Calculated properties

BaTe4O9 (C2/c) by r²SCANh → calculated band gap 4.3 eV
K2Ce(PO4)2 (I4_1/amd) by PBEsol → calculated band gap 1.6 eV [lab value: K2Ce(PO4)2 (P21/c): band gap 2.46 eV (optical absorption)]